{"formula": "bismuth selenide (Bi₂Se₃)", "sg": "C2/m, No. 12", "xc": "r²SCAN+D4", "mass density [g/cc]": 6.98, "formation energy with respect to competing phases [meV/atom]": 11, "experiment": "Bi2Se3 (R-3m): density 7.27 g/cm³ (solid at its melting point)"}
{"formula": "Na₂Co₂WO₆ (sodium cobalt tungsten oxide)", "sg": "R3m, No. 160", "xc": "r²SCAN+U", "mass density [g/cc]": 5.08}
{"formula": "dinitrogen pentoxide (N₂O₅)", "sg": "P6₃/mmc, No. 194", "xc": "r²SCAN+rVV10", "average volume per atom [Å^3/atom]": 14.4}
{"formula": "InGa3Sb4", "sg": "P-43m", "xc": "r²SCAN+rVV10", "average volume per atom [Å^3/atom]": 30.0}
{"formula": "GaMoO₄ (gallium molybdenum oxide)", "sg": "C2/m, No. 12", "xc": "DFT (r2SCAN)", "mass density [g/cc]": 6.12, "formation energy with respect to competing phases [meV/atom]": 11, "cohesive energy [eV per atom]": 5.40}
{"formula": "cobalt pyrovanadate (Co₂V₂O₇)", "sg": "C2/c, No. 15", "xc": "r²SCAN+U", "mass density [g/cc]": 3.73, "formation energy with respect to competing phases [meV/atom]": 10}
{"formula": "tantalum nitride (TaN)", "sg": "C2/m, No. 12", "case": "non-spin-polarized", "xc": "DFT (r2SCAN)", "average volume per atom [Å^3/atom]": 11.4, "experiment": "TaN (P6/mmm): volume 11.28 Å³/atom (diffraction)"}
{"formula": "CdTh₅Se₄ (cadmium thorium selenide)", "sg": "I4/m, No. 87", "xc": "r²SCAN+rVV10", "G-modulus [GPa]": 29, "elastic modulus [GPa]": 80}
{"formula": "SiPN3", "sg": "P21", "xc": "r²SCAN+rVV10", "mass density [g/cc]": 3.02, "cohesive energy [eV per atom]": 5.42}
{"formula": "CoIr₂Te₄ (cobalt iridium telluride)", "sg": "Fd3̄m, No. 227", "xc": "hybrid DFT (HSE06)", "average volume per atom [Å^3/atom]": 24.9}
{"formula": "La₂Ni₂Se₅ (lanthanum nickel selenide)", "sg": "C2, No. 5", "xc": "r²SCAN+rVV10", "mass density [g/cc]": 6.62, "formation energy with respect to competing phases [meV/atom]": 65, "cohesive energy [eV per atom]": 4.94, "DOS at the Fermi level [per eV per atom]": 0.24}
{"formula": "BaIr₂Si₂ (barium iridium silicide)", "sg": "I4/mmm, No. 139", "xc": "DFT (r2SCAN)", "E_form [eV per atom]": -0.90}
{"formula": "cobalt diselenide (CoSe₂)", "sg": "P3̄m1, No. 164", "xc": "r²SCAN+rVV10", "average volume per atom [Å^3/atom]": 17.7, "experiment": "CoSe2 (Pa-3): volume 16.76 Å³/atom (diffraction)"}
{"formula": "Y₃InN₄ (yttrium indium nitride)", "sg": "Cmmm, No. 65", "xc": "DFT (r2SCAN)", "compression modulus [GPa]": 169}
{"formula": "Mn2AuAl", "sg": "F-43m", "xc": "DFT (r2SCAN)", "net spin moment [μ_B/atom]": 0.01}
{"formula": "In₃CrO₆ (indium chromium oxide)", "sg": "R3̄, No. 148", "xc": "r²SCAN+DMFT at 600 K", "share of the density of states projected onto magnetic ions at the poorer edge of that gap [%]": 1}